{"formula": "half-Heusler TiNiSn", "measured": "shear modulus = 67.5 GPa (half-Heusler, isotropic polycrystal, printed as c44, RUS), Young's modulus = 171.6 GPa (half-Heusler, polycrystal, hot-pressed, RUS), Poisson's ratio = 0.271 (half-Heusler, polycrystal, RUS)", "xc": "PBE0", "aggregate shear modulus [GPa]": 78.4, "Young's modulus of a randomly oriented polycrystal [GPa]": 199, "Poisson's ratio of a randomly oriented polycrystal": 0.268, "elastic stiffness coefficient c11 [GPa]": 252, "elastic stiffness coefficient c12 [GPa]": 88.9, "elastic stiffness coefficient c13 [GPa]": 88.9}
{"formula": "inverse spinel Fe₃O₄", "measured": "shear modulus = 55.5 GPa (ultrasonic interferometry in a multi-anvil press), Young's modulus = 230.3 GPa (magnetite, 298 K, average value), Poisson's ratio = 0.263 (cubic, polycrystal, 293 K, isotropic average from single-crystal data), C11 = 273 GPa (magnetite, single crystal, 298 K), C12 = 106 GPa (magnetite, single crystal, 298 K)", "xc": "vdW-DF2", "aggregate shear modulus [GPa]": 51.2, "Young's modulus of a randomly oriented polycrystal [GPa]": 138, "Poisson's ratio of a randomly oriented polycrystal": 0.350, "elastic stiffness coefficient c11 [GPa]": 209, "elastic stiffness coefficient c12 [GPa]": 126, "elastic stiffness coefficient c13 [GPa]": 126}
{"formula": "Ti₂GaN MAX phase", "xc": "OFR2", "aggregate shear modulus [GPa]": 118, "Young's modulus of a randomly oriented polycrystal [GPa]": 290, "Poisson's ratio of a randomly oriented polycrystal": 0.224, "elastic stiffness coefficient c11 [GPa]": 330, "elastic stiffness coefficient c12 [GPa]": 89.2, "elastic stiffness coefficient c13 [GPa]": 108}
{"formula": "cubic perovskite BaTiO₃", "measured": "Young's modulus = 120 GPa (cubic, ceramic, above Tc), C11 = 214 GPa (cubic), C12 = 140 GPa (cubic); BaTiO3 (P4mm): shear modulus = 38 GPa (ceramic, 298 K, about 99% dense, ultrasonic); BaTiO3 (tetragonal, P4mm): Poisson's ratio = 0.332 (293 K, polycrystal average from single-crystal data)", "xc": "r2SCAN0", "aggregate shear modulus [GPa]": 130, "Young's modulus of a randomly oriented polycrystal [GPa]": 319, "Poisson's ratio of a randomly oriented polycrystal": 0.231, "elastic stiffness coefficient c11 [GPa]": 341, "elastic stiffness coefficient c12 [GPa]": 126, "elastic stiffness coefficient c13 [GPa]": 126}
{"formula": "orthorhombic GdAlO₃", "measured": "shear modulus = 120 GPa (perovskite, isotropic aggregate value)", "xc": "r2SCAN+D3", "aggregate shear modulus [GPa]": 126, "Young's modulus of a randomly oriented polycrystal [GPa]": 315, "Poisson's ratio of a randomly oriented polycrystal": 0.248, "elastic stiffness coefficient c11 [GPa]": 314, "elastic stiffness coefficient c12 [GPa]": 125, "elastic stiffness coefficient c13 [GPa]": 125}
{"formula": "La₃S₄", "sg": "#220", "xc": "r2SCAN+D4", "aggregate shear modulus [GPa]": 29.6, "Young's modulus of a randomly oriented polycrystal [GPa]": 79.1, "Poisson's ratio of a randomly oriented polycrystal": 0.338, "elastic stiffness coefficient c11 [GPa]": 119, "elastic stiffness coefficient c12 [GPa]": 63.0, "elastic stiffness coefficient c13 [GPa]": 63.0}
{"formula": "CsH2PO4", "sg": "P21/m", "xc": "revTPSS", "aggregate shear modulus [GPa]": 8.59, "Young's modulus of a randomly oriented polycrystal [GPa]": 22.5, "Poisson's ratio of a randomly oriented polycrystal": 0.307, "elastic stiffness coefficient c11 [GPa]": 77.1, "elastic stiffness coefficient c12 [GPa]": 6.6, "elastic stiffness coefficient c13 [GPa]": 8.4}
{"formula": "benitoite-type BaTiSi₃O₉", "xc": "revTPSS", "aggregate shear modulus [GPa]": 57.9, "Young's modulus of a randomly oriented polycrystal [GPa]": 148, "Poisson's ratio of a randomly oriented polycrystal": 0.280, "elastic stiffness coefficient c11 [GPa]": 182, "elastic stiffness coefficient c12 [GPa]": 63.5, "elastic stiffness coefficient c13 [GPa]": 78.7}
{"formula": "pyrite FeS2", "sg": "Pa-3", "measured": "shear modulus = 125.7 GPa (295 K, Voigt-Reuss-Hill average of measured elastic constants), Young's modulus = 299.9 GPa (pyrite), Poisson's ratio = 0.15 (pyrite), C11 = 381.8 GPa (single crystal, 300 K), C12 = 31 GPa (single crystal, 300 K)", "xc": "HSEsol", "aggregate shear modulus [GPa]": 155, "Young's modulus of a randomly oriented polycrystal [GPa]": 348, "Poisson's ratio of a randomly oriented polycrystal": 0.127, "elastic stiffness coefficient c11 [GPa]": 422, "elastic stiffness coefficient c12 [GPa]": 22.4, "elastic stiffness coefficient c13 [GPa]": 22.4}
{"formula": "cubic perovskite KCoF₃", "measured": "shear modulus = 36.84 GPa (cubic perovskite, 298 K, Hill average of measured single-crystal elastic constants, ultrasonic pulse), Poisson's ratio = 0.297 (cubic perovskite, 298 K, Hill average of measured single-crystal elastic constants, ultrasonic pulse)", "xc": "PBE+U", "aggregate shear modulus [GPa]": 33.2, "Young's modulus of a randomly oriented polycrystal [GPa]": 85.7, "Poisson's ratio of a randomly oriented polycrystal": 0.292, "elastic stiffness coefficient c11 [GPa]": 121, "elastic stiffness coefficient c12 [GPa]": 42.7, "elastic stiffness coefficient c13 [GPa]": 42.7}
{"formula": "δ3-MoN", "measured": "shear modulus = 190 GPa (ultrasonic sound velocities)", "xc": "r2SCAN+D4", "aggregate shear modulus [GPa]": 209, "Young's modulus of a randomly oriented polycrystal [GPa]": 528, "Poisson's ratio of a randomly oriented polycrystal": 0.259, "elastic stiffness coefficient c11 [GPa]": 565, "elastic stiffness coefficient c12 [GPa]": 251, "elastic stiffness coefficient c13 [GPa]": 228}
{"formula": "cubic SrTiO3", "sg": "Pm-3m", "measured": "shear modulus = 117 GPa (cubic perovskite), Young's modulus = 267 GPa, Poisson's ratio = 0.226 (perovskite, 298 K, Hill average of single-crystal elastic constants, ultrasonic pulse), C11 = 318.1 GPa (cubic, single crystal), C12 = 102.5 GPa (single crystal, 293 K, ultrasonic)", "xc": "B3LYP", "aggregate shear modulus [GPa]": 117, "Young's modulus of a randomly oriented polycrystal [GPa]": 289, "Poisson's ratio of a randomly oriented polycrystal": 0.237, "elastic stiffness coefficient c11 [GPa]": 330, "elastic stiffness coefficient c12 [GPa]": 110, "elastic stiffness coefficient c13 [GPa]": 110}
{"formula": "Ca₂CuO₃", "sg": "#71", "xc": "HSE06+D3", "aggregate shear modulus [GPa]": 77.5, "Young's modulus of a randomly oriented polycrystal [GPa]": 195, "Poisson's ratio of a randomly oriented polycrystal": 0.256, "elastic stiffness coefficient c11 [GPa]": 205, "elastic stiffness coefficient c12 [GPa]": 40.6, "elastic stiffness coefficient c13 [GPa]": 46.1}
{"formula": "C54 TiSi₂", "sg": "#70", "measured": "shear modulus = 116.9 GPa (single crystal, Hill average of Nakamura's measured elastic constants), Young's modulus = 270 GPa (orthorhombic)", "xc": "r²SCAN", "aggregate shear modulus [GPa]": 121, "Young's modulus of a randomly oriented polycrystal [GPa]": 286, "elastic stiffness coefficient c11 [GPa]": 337, "elastic stiffness coefficient c13 [GPa]": 86.4, "elastic stiffness coefficient c33 [GPa]": 426, "elastic stiffness coefficient c44 [GPa]": 77.5}
{"formula": "HT-LiCoO₂", "measured": "shear modulus = 80 GPa (pulse-echo ultrasound), Young's modulus = 198 GPa (pulse-echo ultrasound), Poisson's ratio = 0.24 (pulse-echo ultrasound)", "xc": "optB88-vdW", "aggregate shear modulus [GPa]": 90.7, "Young's modulus of a randomly oriented polycrystal [GPa]": 227, "Poisson's ratio of a randomly oriented polycrystal": 0.253, "elastic stiffness coefficient c11 [GPa]": 359, "elastic stiffness coefficient c12 [GPa]": 104, "elastic stiffness coefficient c13 [GPa]": 68.4}
{"formula": "Mg₃Al₂Si₃O₁₂", "sg": "#230", "measured": "shear modulus = 89.6 GPa (pyrope), Poisson's ratio = 0.274 (295 K, Voigt-Reuss-Hill average of measured elastic constants), C11 = 296 GPa (pyrope, single crystal, 298 K, adiabatic), C12 = 117 GPa (pyrope, garnet, single crystal, 298 K)", "xc": "RPBE", "aggregate shear modulus [GPa]": 76.2, "Young's modulus of a randomly oriented polycrystal [GPa]": 194, "Poisson's ratio of a randomly oriented polycrystal": 0.276, "elastic stiffness coefficient c11 [GPa]": 248, "elastic stiffness coefficient c12 [GPa]": 92.9, "elastic stiffness coefficient c13 [GPa]": 92.9}
{"formula": "gillespite I (BaFeSi₄O₁₀)", "xc": "BLYP", "aggregate shear modulus [GPa]": 27.3, "Young's modulus of a randomly oriented polycrystal [GPa]": 73.5, "Poisson's ratio of a randomly oriented polycrystal": 0.344, "elastic stiffness coefficient c11 [GPa]": 162, "elastic stiffness coefficient c12 [GPa]": 70.8, "elastic stiffness coefficient c13 [GPa]": 48.4}
{"formula": "YNi2B2C", "sg": "I4/mmm", "measured": "C11 = 284 GPa (single crystal, 300 K, ultrasonic time of flight), C12 = 143.9 GPa (77 K, ultrasonic phase method), C13 = 125 GPa (300 K, ultrasound)", "xc": "optB86b-vdW", "aggregate shear modulus [GPa]": 75.9, "Young's modulus of a randomly oriented polycrystal [GPa]": 201, "Poisson's ratio of a randomly oriented polycrystal": 0.324, "elastic stiffness coefficient c11 [GPa]": 288, "elastic stiffness coefficient c12 [GPa]": 144, "elastic stiffness coefficient c13 [GPa]": 145}
{"formula": "Ti2SnC MAX phase", "sg": "P63/mmc", "measured": "shear modulus = 83.9 GPa, Young's modulus = 207.4 GPa, Poisson's ratio = 0.24", "xc": "r²SCAN", "aggregate shear modulus [GPa]": 99.8, "Young's modulus of a randomly oriented polycrystal [GPa]": 243, "Poisson's ratio of a randomly oriented polycrystal": 0.218, "elastic stiffness coefficient c11 [GPa]": 277, "elastic stiffness coefficient c12 [GPa]": 84.7, "elastic stiffness coefficient c13 [GPa]": 73.4}
{"formula": "hcp Ru", "measured": "shear modulus = 170 GPa (296 K), Young's modulus = 432 GPa (hcp), Poisson's ratio = 0.25 (hcp), C11 = 562.6 GPa (hcp, single crystal, 298 K, adiabatic), C12 = 187.8 GPa (hcp, single crystal, 298 K), C13 = 168 GPa (hexagonal, single crystal, 298 K)", "xc": "revPBE+D3", "aggregate shear modulus [GPa]": 221, "Young's modulus of a randomly oriented polycrystal [GPa]": 545, "Poisson's ratio of a randomly oriented polycrystal": 0.236, "elastic stiffness coefficient c11 [GPa]": 633, "elastic stiffness coefficient c12 [GPa]": 199, "elastic stiffness coefficient c13 [GPa]": 181}
{"formula": "rock-salt SnTe", "sg": "#225", "measured": "shear modulus = 20.8 GPa (isotropic average of measured elastic constants), Young's modulus = 51.2 GPa (ultrasonic pulse echo), Poisson's ratio = 0.267 (isotropic average of measured elastic constants), C11 = 112.5 GPa (298 K), C12 = 7.5 GPa (298 K)", "xc": "optB86b-vdW", "aggregate shear modulus [GPa]": 29.1, "Young's modulus of a randomly oriented polycrystal [GPa]": 71.4, "Poisson's ratio of a randomly oriented polycrystal": 0.228, "elastic stiffness coefficient c11 [GPa]": 128, "elastic stiffness coefficient c12 [GPa]": 1.4, "elastic stiffness coefficient c13 [GPa]": 1.4}
{"formula": "fluorite ThO₂", "measured": "shear modulus = 100 GPa (fluorite), Young's modulus = 241 GPa (ceramic, typical value), Poisson's ratio = 0.28 (cubic), C11 = 367 GPa (fluorite, single crystal), C12 = 106 GPa (cubic, single crystal, 298 K)", "xc": "rVV10", "aggregate shear modulus [GPa]": 86.6, "Young's modulus of a randomly oriented polycrystal [GPa]": 225, "Poisson's ratio of a randomly oriented polycrystal": 0.298, "elastic stiffness coefficient c11 [GPa]": 343, "elastic stiffness coefficient c12 [GPa]": 107, "elastic stiffness coefficient c13 [GPa]": 107}
{"formula": "bcc Ba", "measured": "shear modulus = 4.84 GPa, Young's modulus = 12.7 GPa (bcc), Poisson's ratio = 0.276 (bcc (A2)), C11 = 12.6 GPa (single crystal), C12 = 8 GPa (single crystal)", "xc": "HSEsol", "aggregate shear modulus [GPa]": 5.94, "Young's modulus of a randomly oriented polycrystal [GPa]": 14.6, "Poisson's ratio of a randomly oriented polycrystal": 0.226, "elastic stiffness coefficient c11 [GPa]": 12.1, "elastic stiffness coefficient c12 [GPa]": 7.2, "elastic stiffness coefficient c13 [GPa]": 7.2}
{"formula": "ScAlO₃ perovskite", "measured": "shear modulus = 140 GPa (perovskite, isotropic aggregate)", "xc": "HSE06+D3", "aggregate shear modulus [GPa]": 141, "Young's modulus of a randomly oriented polycrystal [GPa]": 354, "Poisson's ratio of a randomly oriented polycrystal": 0.255, "elastic stiffness coefficient c11 [GPa]": 486, "elastic stiffness coefficient c12 [GPa]": 166, "elastic stiffness coefficient c13 [GPa]": 150}